First-principles data

PET-OMAD-S (machine-learned potential) run on cubic ZrAg₃NaSe₄ in P4̄3m, cubic, +2% (111) biaxial strain finished: energy relative to the unstrained cell = 1.876 meV/atom, mean in-plane stress, positive in tension = 0.548 GPa
r²SCAN run on trigonal Au₃RbTe₂ in P3̄m1, trigonal finished: volume = 34.1 Å³/atom
HSE run on cubic NbAlPb₂O₆ in Fm3̄m, cubic finished: formation energy = -2.22 eV/atom
PBEsol+SOC run on trigonal Ce₂N₂S in P3̄m1, trigonal finished: calculated band gap = 0.85 eV
GGA-PBEsol run on tetragonal ordered GaP₀.₈As₀.₂ in I4̄m2, tetragonal (remark: doubtful) finished: electron effective mass = 0.29 m_e
r²SCAN run on Ga6PAs3Sb2 in P-4m2, on the lattice of In6PAs3Sb2 finished: mean distance to the nearest neighbour = 2.674 Å, mean distance from the Ga site to its 4 nearest neighbours = 2.698 Å
PET-OMat-S (machine-learned potential) run on monoclinic VMg₃O₄ in P2/c, monoclinic, -3.6% (100) biaxial strain finished: lowest optical phonon at the zone centre (negative if imaginary) = 246.7 cm⁻¹
GGA-PBEsol run on wurtzite ZnTe in P6₃mc, hexagonal, sheared by +3.38% between the [11̄00] and [112̄0] axes finished: energy relative to the unstrained cell = 2.342 meV/atom, shear stress = 0.795 GPa
LDA run on tetragonal AlGa₂BSb₄ in P4̄2m, tetragonal finished: formation energy = 0.09 eV/atom
PET-OMAD-S (machine-learned potential) run on tetragonal Ni₂LiP₂ in I4/mmm, tetragonal finished: shear modulus (Hill average) = 42.09 GPa, Young's modulus (Hill average) = 113.8 GPa, elastic constant C11 = 199.0 GPa, elastic constant C12 = 62.16 GPa, elastic constant C13 = 96.57 GPa, elastic constant C33 = 260.6 GPa
GGA-PBEsol run on orthorhombic Mo₆NbTi in Amm2, orthorhombic finished: volume = 15.5 Å³/atom
HSE run on B1 InSb finished: volume = 28.0 Å³/atom [experiment: InSb (F-43m): volume 33.85 Å³/atom (diffraction)]